Computed values

When Br2Ca (Pnnm) is measured, the volume is 32.74 Å³/atom (diffraction). With r²SCAN, we obtain for Br2Ca (space group Fm-3m, #225) a V/N of 30.3 Å³ per atom. Calculations on AsBr2Cd2S4Sb (space group Cm, #8) with r²SCAN yield a V/N of 24.8 Å³ per atom.